How well do first-principles methods describe RbTi2(PO4)3 (R-3c)?

Lattice constant a
- calculated, r2SCAN0: 8.277 Å
- calculated, DFT-r2SCAN: 8.331 Å
- calculated, PBE0: 8.337 Å
- calculated, revPBE: 8.5 Å
- calculated, DFT (LDA): 8.285 Å
- calculated, optB86b-vdW: 8.344 Å
- calculated, DFT-PBEsol: 8.363 Å
- calculated, PBE+D3: 8.366 Å
- calculated, LAK: 8.35 Å
- calculated, r2SCAN+rVV10: 8.3 Å
- calculated, BLYP: 8.508 Å
- calculated, revPBE+D3: 8.344 Å
- calculated, DFT-PBE: 8.44 Å
- calculated, DFT-HSE06: 8.34 Å
- measured: 8.29 Å (295 K, diffraction)
- measured: 8.35 Å (rhombohedral)

Volume
- calculated, r2SCANh: 13.06 Å³/atom
- calculated, DFT-r2SCAN: 13.18 Å³/atom
- calculated, HSEsol: 12.89 Å³/atom
- calculated, PBE0: 13.12 Å³/atom
- calculated, revPBE: 13.87 Å³/atom
- calculated, revPBE+D3: 13.35 Å³/atom
- calculated, r2SCAN+rVV10: 13.07 Å³/atom
- calculated, rev-vdW-DF2: 13.31 Å³/atom
- calculated, DFT (LDA): 12.86 Å³/atom
- calculated, DFT-HSE06: 13.13 Å³/atom
- calculated, DFT-PBEsol: 13.23 Å³/atom
- calculated, DFT-PBE: 13.59 Å³/atom
- calculated, revTPSS: 13.41 Å³/atom
- calculated, PBE+D3: 13.34 Å³/atom
- measured: 12.97 Å³/atom (295 K, diffraction)

Bulk modulus
- calculated, DFT-HSE06: 132 GPa
- calculated, DFT-r2SCAN: 127 GPa
- calculated, r2SCAN+D4, Reuss's bound, as under hydrostatic pressure: 124 GPa
- calculated, r2SCAN, Reuss's bound, as under hydrostatic pressure: 123 GPa
- calculated, PBE0: 133 GPa
- calculated, DFT-PBEsol: 121 GPa
- calculated, r2SCAN0: 140 GPa
- calculated, MS2: 126 GPa
- calculated, revPBE: 108 GPa
- calculated, vdW-DF-cx: 117 GPa
- calculated, revPBE+D3: 111 GPa
- calculated, DFT (LDA): 129 GPa
- calculated, vdW-DF2: 112 GPa
- calculated, PBEsol, Reuss's bound at 300 K, on the crystal relaxed again in that: 117 GPa
- measured: 104 GPa (R-3c, single crystal, high-pressure single-crystal XRD)